Simulation summary

Calculations on BaPd(IO3)4 in P1 with HSE06, corrected for spin-orbit coupling yield a calculated bandgap energy of 3.87 eV. As measured, BaPd(IO3)4 (P1) has a band gap of 1.97 eV (UV-vis diffuse reflectance).

Calculations on B2 ScPt in Pm-3m with PET-OMATPES (a learned potential that was trained on r2SCAN), at its own relaxed structure and not DFT's yield a cell volume per atom of 17.8 A^3/atom. Experimentally, ScPt (Pm-3m) has a volume of 17.45 Å³/atom (diffraction).

With rVV10, we obtain for Tb4GaSbS9 in Aea2 a cell volume per atom of 22.6 A^3/atom. Experimentally, it has a volume of 21.94 Å³/atom (293 K, diffraction).

Calculations on FeB-type LaSi with vdW-DF2 yield a net magnetic moment μ of 0.00 μB per atom.

With AM05, we obtain for zinc blende BeTe a G_iso of 40.9 GPa, a Young's modulus of a randomly oriented polycrystal of 99.3 GPa, an orientation-averaged Poisson's ratio of 0.215, a C11 of 98.4 GPa, a C12 of 38.0 GPa and a C13 of 38.0 GPa. In the lab, BeTe (F-43m) shows a C11 of 89 GPa (film, Raman frequencies of folded acoustic phonons).

With SCAN, we obtain for rock salt KI a calculated E_g^dir of 4.57 eV. When it is measured, the band gap is 6.0 eV (rocksalt).

With r2SCANh, we obtain for Cu3Mg(OH)6Cl2 in P-3m1 a θ_Debye of 437 K.

With LDA, we obtain for RhSb3 in Im-3 a bulk modulus B of 106 GPa. Experimentally, RhSb3 (Im-3) has a bulk modulus of 95 GPa (skutterudite, powder, 298 K, Birch fit below 10 GPa, B0' fixed at 6, high-pressure XRD).

With OFR2, we obtain for D022 TiAl3 in I4/mmm a cell volume per atom of 15.5 A^3/atom.

With rVV10, we obtain for alamosite (PbSiO3) a length of lattice vector a of 11.260 Å, a cell length b of 7.097 Å, a lattice parameter c of 13.091 Å and a crystallographic angle β of 119.32 °. Experiment gives it a = 11.195, b = 7.037 Å (single crystal, single-crystal X-ray diffraction, on the paper's own axes).

With vdW-DF2, we obtain for ZrSeS in P3m1 a formation energy of -1.55 eV atom⁻¹.

With LAK, we obtain for IrO2 in P42/mnm a formation energy of -1.07 eV atom⁻¹. As measured, it has a formation enthalpy of -241.5 kJ/mol (298 K).

With BEEF-vdW, we obtain for wolframite-type InNbO4 a formation energy of -2.24 eV atom⁻¹.

Calculations on WTe2 in Pmn21 with revTPSS yield a net magnetic moment μ of 0.00 μB per atom.

With RPBE, we obtain for Mg2Si in Fm-3m a ν_TO(Γ) of 265 cm-1. Experimentally, Mg2Si (Fm-3m) has a zone-centre TO phonon of 278 cm⁻¹ (infrared absorption maximum).

Calculations on α-Hf with AM05 yield a longitudinal sound speed of 3.73 km s⁻¹, a transverse sound velocity v_t of 2.05 km s⁻¹ and a θ_Debye of 244 K. In experiments on it, the longitudinal speed of sound is 3.67 km/s (298 K), the transverse speed of sound is 2000 m/s (hcp) and the Debye temperature is 256 K (hcp).